C2HAg2ClN2S2 (P21/c): theory against experiment

Volume: calculated: r²SCAN+rVV10 16.4 Å³/atom | experiment: 17.07 Å³/atom (291 K, diffraction)